DFT results

compound & space group & theory & V/N [A^3/atom] & experiment \\
\hline
tetragonal MoCu & P4/mmm, no. 123 & PET-OMAD-S (machine-learned potential) & 13.4 & - \\
orthorhombic LuScInF7 & Immm, no. 71 & DFT-PBEsol & 15.2 & - \\
rhombohedral Te2Se & R3m, no. 160 & MACE-MPA-0+D3(BJ) (machine-learned potential) & 29.2 & - \\
orthorhombic TaPt & Cmcm, no. 63 & EAM (force field) & 17.0 & - \\
SrTeO4 & P2/c & DFT-PBEsol & 14.5 & SrTeO4 (Pbcn): volume = 15.40 Å³/atom (295 K, diffraction) \\
monoclinic LaYFe2CSi2 & Cm, no. 8 & HISS & 16.1 & - \\
monoclinic ordered W0.2Mo0.8S0.8Se1.2 & Cm, no. 8 & r2SCAN+D3(BJ) & 19.5 & - \\
rhombohedral TaS2 & R-3m, no. 166 & rVV10 & 20.3 & TaS2 (Fmm2): volume = 35.06 Å³/atom (diffraction) \\
orthorhombic KGa & Pnma, no. 62 & DFT (r2SCAN) & 35.9 & - \\
tetragonal V8O & P42/mnm, no. 136 & PET-OMAD-S (machine-learned potential) & 12.2 & - \\
orthorhombic Hf2MoZn2 & Cmmm, no. 65 & PET-MAD-S 1.6 (machine-learned potential) & 17.6 & - \\
monoclinic BeHg3Te3S & Pm, no. 6 & PET-OMat-S (machine-learned potential) & 30.6 & - \\